Simulation summary

- TlAlS2 [P63/mmc]: DFT-r2SCAN unit cell dimension a 3.576 Å, cell parameter along the c axis 14.96 Å
- Al5Ga2As5Sb2 [Cm], zinc dopant on an aluminum site (ZnAl) (site 1 of 5), 1-in-15 replacement: DFT-PBEsol unit cell dimension a 7.069 Å, lattice constant b 4.081 Å, cell parameter along the c axis 23.69 Å, mean dopant-site bond length (CN = 4) 2.496 Å, volume change per atom -0.400 %
- B6P5N [Cm]: DFT-r2SCAN unit cell dimension a 5.378 Å, lattice constant b 9.323 Å, cell parameter along the c axis 5.373 Å
- GaAgSeTe [Cm]: DFT-PBEsol unit cell dimension a 11.81 Å, lattice constant b 3.911 Å, cell parameter along the c axis 4.043 Å, calculated density 7.218 g cm⁻³, mean nearest-neighbor separation 2.658 Å, lattice parameter β (conventional cell) 108.8 deg
- cubic perovskite CdCsF3 [Pm-3m]: DFT-r2SCAN unit cell dimension a 4.488 Å, calculated density 5.555 g cm⁻³, mean nearest-neighbor separation 2.430 Å, average distance from Cd to its 6 nearest neighbors 2.244 Å [observed: a = 4.465 Å (295 K, X-ray diffraction), density = 5.639 g/cm³ (perovskite (cubic), 298 K, X-ray)]
- ordered Sn0.25Si0.75C [P-43m], bismuth dopant on a tin site (BiSn), 1-in-8 replacement: DFT-r2SCAN unit cell dimension a 4.533 Å, mean dopant-site bond length (CN = 4) 2.158 Å, volume change per atom 0.488 %
- ScHfFe4 [F-43m]: DFT-PBEsol unit cell dimension a 6.857 Å
- In2Ca [Cmcm], lead dopant on an indium site (PbIn), +1% equibiaxial strain parallel to (10-10), Pb doping level 25%: DFT-PBEsol unit cell dimension a 4.923 Å, lattice constant b 8.805 Å, cell parameter along the c axis 7.714 Å, mean dopant-site bond length (CN = 10) 3.328 Å, volume change per atom 4.917 %
- SnSSe [P3m1]: PBE+D3(BJ) unit cell dimension a 3.752 Å, cell parameter along the c axis 17.88 Å
- IrZr2 [I4/mcm]: DFT-r2SCAN unit cell dimension a 6.504 Å, cell parameter along the c axis 5.787 Å, calculated density 10.17 g cm⁻³, mean nearest-neighbor separation 2.805 Å, shortest interatomic distance d_min 2.805 Å [observed: a = 6.512, c = 5.673 Å]
- MgZn5O6 [P3m1]: DFT-PBEsol unit cell dimension a 3.246 Å, cell parameter along the c axis 15.59 Å
- YLa3 [P63/mmc], strontium dopant on an yttrium site (SrY), 1-in-6 replacement: DFT-PBE unit cell dimension a 7.564 Å, cell parameter along the c axis 6.019 Å, mean dopant-site bond length (CN = 12) 3.841 Å, volume change per atom 1.770 %
- Al2In2N3P [Cm], oxygen dopant on a nitrogen site (ON) (next to 2 Al), 1-in-12 replacement: DFT-PBEsol unit cell dimension a 12.79 Å, lattice constant b 3.502 Å, cell parameter along the c axis 6.073 Å, mean dopant-site bond length (CN = 2) 1.853 Å, volume change per atom 1.053 %
- Zn2MgS3 [R3m], aluminum dopant on a zinc site (AlZn) (site 3 of 4), 1-in-16 replacement: DFT-PBE unit cell dimension a 3.927 Å, cell parameter along the c axis 57.49 Å, mean dopant-site bond length (CN = 4) 2.325 Å, volume change per atom 0.944 %
- MoO3-II [P21/m]: rev-vdW-DF2 unit cell dimension a 3.902 Å, lattice constant b 3.703 Å, cell parameter along the c axis 7.256 Å, calculated density 4.686 g cm⁻³, mean nearest-neighbor separation 1.770 Å, lattice parameter β (conventional cell) 103.4 deg [observed: a = 3.954, b = 3.687, c = 7.095 Å (on the paper's own axes); MoO3 (rhombic, Pnma): density = 4.7 g/cm³]
- BiSbS3 [R3m]: PBE+D3(BJ) unit cell dimension a 3.944 Å, cell parameter along the c axis 27.25 Å, calculated density 5.794 g cm⁻³, mean nearest-neighbor separation 2.734 Å, mean layer spacing 9.082 Å
- AlB2-type MnB2 [P6/mmm], carbon dopant on a boron site (CB), 1-in-16 replacement: DFT-PBE unit cell dimension a 2.972 Å, cell parameter along the c axis 3.011 Å, mean dopant-site bond length (CN = 3) 1.641 Å, volume change per atom 0.166 %
- Lu4S5O [C2], arsenic dopant on a sulfur site (AsS) (site 3 of 3), 20% As doping: DFT-r2SCAN unit cell dimension a 11.48 Å, lattice constant b 6.527 Å, cell parameter along the c axis 6.770 Å, mean dopant-site bond length (CN = 4) 2.865 Å, volume change per atom 2.649 %
- Zn2SSe [P63mc], N substituting for S, 1 in 8: DFT-PBE unit cell dimension a 3.893 Å, cell parameter along the c axis 12.93 Å, mean dopant-site bond length (CN = 4) 1.994 Å, volume change per atom -3.175 %
- B2 AlRh [Pm-3m], copper dopant on a rhodium site (CuRh), 1-in-16 replacement: DFT-PBE unit cell dimension a 3.001 Å, mean dopant-site bond length (CN = 8) 2.593 Å, volume change per atom 0.027 %
- B2 AlIr [Pm-3m]: DFT-PBEsol unit cell dimension a 2.990 Å [observed: a = 2.987 Å]
- hexagonal CdSe: DFT-PBEsol unit cell dimension a 4.308 Å, cell parameter along the c axis 7.031 Å, calculated density 5.625 g cm⁻³, mean nearest-neighbor separation 2.636 Å, shortest interatomic distance d_min 2.636 Å [observed: a = 4.3, c = 7.002 Å (wurtzite), density = 5.66 g/cm³]
- ZrO2 [Pnma], nitrogen dopant on an oxygen site (NO) (3-fold site), 6.25% N doping: DFT-PBEsol unit cell dimension a 7.656 Å, lattice constant b 3.433 Å, cell parameter along the c axis 5.417 Å, mean dopant-site bond length (CN = 3) 2.143 Å, volume change per atom 0.605 %
- ordered Cd0.5Zn0.5In2O4 [I-4m2], chlorine dopant on an oxygen site (ClO) (next to 3 In and 1 Zn), 1-in-16 replacement: DFT-r2SCAN unit cell dimension a 6.518 Å, cell parameter along the c axis 9.230 Å, mean dopant-site bond length (CN = 4) 2.610 Å, volume change per atom 4.348 %
- MgTaNbO6 [P-421m]: DFT-PBEsol unit cell dimension a 4.727 Å, cell parameter along the c axis 9.165 Å, calculated density 6.392 g cm⁻³, mean nearest-neighbor separation 1.987 Å, shortest interatomic distance d_min 1.966 Å
- α-BiB3O6: DFT-PBE unit cell dimension a 6.884 Å, lattice constant b 5.579 Å, cell parameter along the c axis 6.697 Å [observed: a = 7.12, b = 4.995, c = 6.508 Å (four-circle X-ray diffraction, on the paper's own axes)]
- tetragonal WSi2: DFT-PBE unit cell dimension a 3.229 Å, cell parameter along the c axis 7.869 Å, calculated density 9.714 g cm⁻³, mean nearest-neighbor separation 2.613 Å, shortest interatomic distance d_min 2.606 Å [observed: a = 3.211, c = 7.829 Å (C11, tetragonal), density = 9870 kg/m³, or 9.87 g/cm³ (C11b)]
- HfGeO4 [Cmmm], antimony dopant on a germanium site (SbGe), biaxially strained by -0.8% in the ordered crystal's own (010) plane, 1 out of 4: DFT-PBEsol unit cell dimension a 6.447 Å, lattice constant b 6.706 Å, cell parameter along the c axis 3.019 Å, mean dopant-site bond length (CN = 6) 2.042 Å, volume change per atom 1.106 %
- TiVCN [R3m], hafnium dopant on a titanium site (Hf_Ti), 1-in-7 replacement: DFT-PBEsol unit cell dimension a 2.964 Å, cell parameter along the c axis 14.57 Å, mean dopant-site bond length (CN = 6) 2.169 Å, volume change per atom 1.998 %
- ordered Sn0.125Si0.875 [R3]: DFT-PBE unit cell dimension a 9.731 Å, cell parameter along the c axis 5.826 Å
- MgO [Fm-3m], N substituting for O, 1 in 16: DFT-PBEsol unit cell dimension a 4.228 Å, mean dopant-site bond length (CN = 6) 2.129 Å, volume change per atom 0.967 %
- BiVC2 [P3m1], Zr substituting for V (5-fold site), 25% Zr: PBE+D3(BJ) unit cell dimension a 3.512 Å, cell parameter along the c axis 12.17 Å, mean dopant-site bond length (CN = 5) 2.217 Å, volume change per atom 5.680 %